Q: What does rVV10 give for PtSe6SnZr [P3m1] (+2% biaxial strain parallel to (0001))?
A: The volume per atom is 25 Å³/atom.

Q: What does r²SCAN give for B3Ga4P7 [Imm2]?
A: The volume per atom is 16 Å³/atom.

Q: What does GGA-PBEsol give for CrFe2O6Zn [R3]?
A: The volume per atom is 9 Å³/atom.

Task: estimate the r²SCAN+D4 result for BSe [Fmm2].
Answer: volume per atom 17 Å³/atom

Q: What does GGA-PBEsol give for Am2BrClO2 [P4mm] (+2% biaxial strain parallel to (100))?
A: The volume per atom is 19 Å³/atom.

Q: What does GGA-PBEsol give for MgPb3S2SeTe [I4mm] (+0.8% strain applied along the [110] axis)?
A: The volume per atom is 27 Å³/atom.

Q: What does HSE06 give for MgAl2O4 spinel [Fd-3m] (-1.5% uniaxial strain along [111])?
A: The volume per atom is 9 Å³/atom.
When unstrained MgAl2O4 (Fd-3m) is measured, the volume is 9.42 Å³/atom (diffraction).

Q: What does vdW-DF2 give for CO2 [P42/mnm]?
A: The volume per atom is 14 Å³/atom.
Experiment gives CO2 (Pa-3) a volume of 14.82 Å³/atom (150 K, diffraction).

Q: What does GGA-PBEsol give for As3Bi3Nb4Ta2 [Cm] (-3% biaxial strain parallel to (100))?
A: The volume per atom is 19 Å³/atom.

Task: estimate the HSE06+D3 result for C16H4I4N4 [P-1].
Answer: volume per atom 16 Å³/atom

Task: estimate the SCAN result for IrPb4Rh [P4/mmm].
Answer: volume per atom 24 Å³/atom

Task: estimate the LDA result for rock-salt SrO [Fm-3m].
Answer: volume per atom 16 Å³/atom
In the lab, it shows a volume of 17.18 Å³/atom (diffraction).

Task: estimate the PET-MAD-S 1.6 (machine-learned potential) result for CaWO4 [I41/a].
Answer: volume per atom 13 Å³/atom
In the lab, it shows a volume of 13.04 Å³/atom (298 K, diffraction).

Q: What does GGA-PBEsol give for CoRu5Ta2 [P4/mmm] (-3% biaxial strain parallel to (100))?
A: The volume per atom is 14 Å³/atom.

Q: What does r²SCAN give for hexagonal perovskite BaNiO3 (+1% biaxial strain parallel to (11-20))?
A: The volume per atom is 13 Å³/atom.
Measurements on unstrained BaNiO3 (P63/mmc) find a volume of 13.20 Å³/atom (diffraction).

Q: What does PET-OMat-S (machine-learned potential) give for CoFe3Ni7Pt [Pmm2]?
A: The volume per atom is 11 Å³/atom.

Q: What does r²SCAN give for CuO4Pt [I41md] (remark: doubtful)?
A: The volume per atom is 10 Å³/atom.

Task: estimate the SCAN result for HfLiPd2 [Fm-3m].
Answer: volume per atom 16 Å³/atom

Task: estimate the PET-OMat-S (machine-learned potential) result for Al5Co [P-3m1].
Answer: volume per atom 15 Å³/atom

Task: estimate the SevenNet-l3i5 (machine-learned potential) result for BiO6Sr3 [R-3].
Answer: volume per atom 17 Å³/atom

Q: What does GGA-PBEsol give for CSi4Sn [Imm2] (-3.6% biaxial strain parallel to (001))?
A: The volume per atom is 18 Å³/atom.

Task: estimate the MACE-MPA-0 (machine-learned potential) result for BaZrSn2O6 [P4mm].
Answer: volume per atom 15 Å³/atom

Task: estimate the EAM (force field) result for Co5Pt2 [C2/m].
Answer: volume per atom 12 Å³/atom

Task: estimate the SG4 result for AlC2Hf4Se [P-6m2] (-0.75% biaxial strain parallel to (0001)).
Answer: volume per atom 16 Å³/atom

Task: estimate the r²SCAN result for Ba2GaO4 [I4/mmm].
Answer: volume per atom 15 Å³/atom

Task: estimate the MS2 result for Ga2Se2Te [I41md] (-0.5% biaxial strain parallel to (100)).
Answer: volume per atom 29 Å³/atom
In experiments on unstrained Ga2Se2Te (I41md), the volume is 28.26 Å³/atom (diffraction).

Task: estimate the GGA-PBEsol result for Re5V4 [I4/mmm].
Answer: volume per atom 14 Å³/atom

Task: estimate the GGA-PBEsol result for C6Ti2V3W [C2/m].
Answer: volume per atom 9 Å³/atom

Q: What does r²SCAN+D3(BJ) give for PtS2 [R-3m] (P = 8 GPa)?
A: The volume per atom is 19 Å³/atom.
Measurements on PtS2 (P-3m1) at ambient pressure find a volume of 18.26 Å³/atom (diffraction).

Task: estimate the r²SCAN result for Al2CuO4 spinel (-1% strain applied along the [001] axis) (remark: doubtful: the cells may differ in a second way, such as a distortion that only some of them made, so their differences needn't come from the stated change).
Answer: volume per atom 9 Å³/atom
Measurements on unstrained Al2CuO4 (Fd-3m) find a volume of 9.40 Å³/atom (diffraction).

Task: estimate the WC result for Au3GaSr [I4mm].
Answer: volume per atom 21 Å³/atom

Q: What does r²SCAN give for MgCu2F6 [P-31m]?
A: The volume per atom is 11 Å³/atom.